Task: estimate the GGA-PBEsol result for wurtzite ZnSe (P63mc) (-0.75% biaxial strain in the (0001) plane) (remark: doubtful).
Answer: εs 9.9
Experiment gives unstrained ZnSe (zincblende, F-43m) a static permittivity of 9.2.

Task: estimate the GGA-PBEsol result for cubic Rb2Se (at 2 GPa).
Answer: average volume per atom 37.9 Å³ per atom
In experiments on Rb2Se (Fm-3m) at ambient pressure, the volume is 42.97 Å³/atom (diffraction).

Task: estimate the GGA-PBE result for a two-dimensional crystal of Ge2SSe.
Answer: harmonic mean of the directional hole effective masses 0.168 m0

Task: estimate the LDA result for α-CsI3Pb (Pm-3m, cubic) (at 1 GPa).
Answer: softest optical mode frequency at q = 0 (negative if unstable) -30.35 cm^-1

Task: estimate the GGA-PBEsol result for AsGa3P2 (P3m1, trigonal) (-1.6% biaxial strain in the (0001) plane).
Answer: harmonic mean of the directional hole effective masses 0.176 m0, E_strained − E_unstrained 6.574 meV per atom and ⟨σ∥⟩ (tension positive) -3.111 GPa

Task: estimate the rev-vdW-DF2 result for OPtTe (P3m1, trigonal) (remark: doubtful).
Answer: density of states within about 0.2 eV of the Fermi energy 0.101 states/eV per atom

Q: What does LDA give for NbWO4 (Cmmm) (-2.4% biaxial strain in the (001) plane)?
A: The theoretical bandgap is 0.00 eV.

Task: estimate the GGA-PBEsol result for Ba2Fe4P3Br3 (Amm2) (+3% uniaxial strain along [100]).
Answer: magnetic moment 0.89 Bohr magnetons per atom

Task: estimate the GGA-PBE result for CHfMoN (P3m1, trigonal) (-1% biaxial strain in the (0001) plane).
Answer: density of states within about 0.2 eV of the Fermi energy 0.354 states/eV per atom and average electron speed at the Fermi level 3.605 10⁵ m/s

Q: What does GGA-PBE give for Ag5CuGaSn (Pmm2) (at 7.5 GPa)?
A: The average volume per atom is 16.5 Å³ per atom.

Q: What does GGA-PBE give for AsCuMnTi (I4_1/amd, tetragonal)?
A: The theoretical k-mesh bandgap (can be wider than the actual bandgap, values under 0.1 eV given as 0) is 0.00 eV.

Task: estimate the GGA-PBEsol result for YH2Cl (P6/mmm) (remark: without LO-TO splitting).
Answer: highest optical phonon frequency at Γ 1339 cm^-1

Q: What does AM05 give for HfPt2TaTe8 (P2/m, monoclinic) (remark: doubtful: it relaxed to a cell whose proportions differ from the given one's by over 8%)?
A: The average volume per atom is 27.8 Å³ per atom.

Task: estimate the optB88-vdW result for a two-dimensional crystal of Sb2Te3.
Answer: IP 4.37 eV

Task: estimate the LDA result for In2MnO6Ti (P-6m2, hexagonal) (-3% uniaxial strain along [11-20]).
Answer: lattice constant c 12.01 Å, ρ 6.316 g/cm^3, average distance from each atom to its closest neighbor 1.960 Å, shortest center-to-vertex distance in the O coordination polyhedron 1.874 Å, longest center-to-vertex distance in the O coordination polyhedron 2.232 Å and average lateral strain 1.118 %

Task: estimate the GGA-PBE result for BaSrTi2O6 (P4/mmm).
Answer: theoretical bandgap 1.78 eV
Measurements on Ba0.5Sr0.5TiO3 (alloy, Pm-3m) find an optical gap of 3.05 eV (film, spin-coated at 5500 rpm on Si, annealed at 850 C, Tauc plot from reflectance).

Q: What does SevenNet-l3i5+D3(BJ) (machine-learned potential) give for ilmenite-type LiNbO3 (R-3, rhombohedral)?
A: The energy per atom referenced to the R-3c structure is -4.61 meV per atom.

Q: What does PBE+U give for Ca2LuCoO5 (Ima2)?
A: The E_form is -2.93 eV/atom.

Task: estimate the GGA-PBE result for LaLuO3 (P3m1, trigonal) (remark: doubtful).
Answer: effective mass of electrons 1.33 m0

Q: What does r²SCAN+rVV10 give for Se4SnZr (P2/m, monoclinic) (at 4 GPa)?
A: The density of states within about 0.2 eV of the Fermi energy is 0.153 states/eV per atom.

Task: estimate the PET-OMat-S (machine-learned potential) result for LiCaN (Pnma) (-1% biaxial strain in the (001) plane).
Answer: E_strained − E_unstrained 1.258 meV per atom and ⟨σ∥⟩ (tension positive) -1.421 GPa

Q: What does MACE-MPA-0 (machine-learned potential) give for HfN3NbZr (I4mm, tetragonal) (remark: without LO-TO splitting)?
A: The highest optical phonon frequency at Γ is 494 cm^-1.

Task: estimate the PET-OMAD-S (machine-learned potential) result for Cd2SeTe (R3m, rhombohedral) (+2% biaxial strain in the (0001) plane).
Answer: softest optical mode frequency at q = 0 (negative if unstable) 29.53 cm^-1

Q: What does GGA-PBE give for a two-dimensional crystal of Sb2SeTe2 (+2.4% biaxial strain in its plane)?
A: The effective mass of electrons is 0.10 m0.